DFT results

Compound & Symmetry & Case & Functional & Remark & Result & experiment \\
\hline
intermetallic Pt2AgSn4 & R-3m, #166 & point defect Pt(Sn)^{0} (6-fold site), 28 atoms/cell & DFT-r2SCAN & - & density of states within about 0.4 eV of the Fermi energy 0.352 states/eV per atom & - \\
zirconium ruthenium antimonide ZrRuSb & F-43m, #216 & point defect Si(Sb), 1 in every 8 substituted & DFT-r2SCAN & - & density of states within about 0.4 eV of the Fermi energy 1.089 states/eV per atom & - \\
potassium strontium thorium selenide K2SrThSe4 & P2/m, #10 & point defect V(Se)^{0} (next to 3 K, 1 Sr and 2 Th), 32 atoms/cell & DFT-HSE06 & - & calculated widest gap in the density of states around E_F 2.140 eV; calculated energy gap between occupied and unoccupied states 0.587 eV & - \\
delafossite LaCuO2 & R-3m, #166 & point defect Er(La), 1 in every 13 substituted & DFT-r2SCAN & doubtful: it includes the strain energy of another functional's geometry & substitution energy -0.62 eV & - \\
aluminum bismuth vanadium oxide AlBiV2O8 & P-1, #2 & - & WC & doubtful & electron effective mass 2.00 m0 & - \\
calcium copper silicide CaCu2Si & R-3m, #166 & (10-10) facet, 5.9-Å-thick slab & DFT (LDA) & - & work function φ 4.02 eV & - \\
Pb4SnS5 & C2/m & neutral S vacancy (site 3 of 3), 30-atom cell & HISS & - & calculated widest gap in the density of states around E_F 0.457 eV; calculated energy gap between occupied and unoccupied states 0.457 eV & undoped Pb0.8Sn0.2S (alloy, Pnma): band gap = 1.22 eV (295 K, diffuse reflectance) \\
K2PbSSe & P21/m & (010) surface, 4.3 Å film & HISS & - & calculated energy gap 3.17 eV & - \\